When hexagonal LiGa (space group P6_3/mmc) is calculated with r²SCAN, the atomic volume is 15.3 Å³ per atom. Measurements on LiGa (Fd-3m) find a volume of 14.67 Å³/atom (diffraction). We ran r²SCAN on rhombohedral KTlSe2 (space group R-3m) and found that its atomic volume is 29.0 Å³ per atom.